1. trigonal ordered Mg0.5Cd0.5S0.75Se0.25 in #156, substitutional iodine on the sulfur site (I_S) (site 2 of 3), 1 in 12: DFT-LDA energy of substitution 1.96 eV
2. ZrInSeS in R3m: PET-OMat-S (machine-learned potential) ΔHf -1.07 eV atom⁻¹
3. monoclinic NbMoS3Se in #6, 2D form, 2 layers: rVV10 (remark: doubtful) E_vac − EF 5.93 eV
4. Rb2CdSbH in P21/m, (010) surface, 4.7 Å film: vdW-DF2 E_vac − E_CBM 2.08 eV
5. tetragonal ZrMnPt2 (100) surface in #139, 8.0 Å film: mBEEF DOS within ~0.2 eV of EF 0.706 states/eV per atom, spin polarization ratio near the Fermi energy -5.82 %, highest spin moment of any atom 4.417 μB
6. LaCu2BiO2Se2 in P4mm, Cl substituting for Se (site 2 of 2), 1 in 8: r2SCAN meta-GGA calculated occupied-unoccupied gap 0.000 eV
7. monoclinic Ti3WGe4Si4 in #3, substitutional hafnium on the titanium site (Hf_Ti) (next to 6 Ge, 4 Si, 2 Ti and 2 W), 1 in 6: DFT (PBEsol) DOS within ~0.4 eV of EF 0.370 states/eV per atom
8. tetragonal Hg2Mo2NiIr3 in #107: DFT (PBEsol) DOS within ~0.4 eV of EF 0.593 states/eV per atom, Hill shear modulus 88.46 GPa, VRH Young's modulus 234.5 GPa, largest normal-mode wavenumber at the simulation cell's Brillouin-zone center 243.8 1/cm, mixing enthalpy with respect to P4/mmm HgMoIr2 and P4/mmm HgMoNi2 0.505 meV per atom, Poisson's ratio (Hill) 0.326
9. orthorhombic Rb2CdFCl3 in #71: HSE06 hybrid DFT calculated energy band gap 4.90 eV
10. ZrO2 in Pbcn: HISS cell volume per atom 12.3 Å3/atom [experimental value: ZrO2 (P21/c): volume 11.72 Å³/atom (diffraction)]
11. trigonal BaLaNi2As2 (11-20) surface in #164, 8.2 Å film: r2SCAN meta-GGA E_vac − EF 3.24 eV
12. MgCdSSe in Pmc21, Bi substituting for S, 1 in 8: r²SCANh (remark: doubtful) calculated largest energy gap near the Fermi level 1.113 eV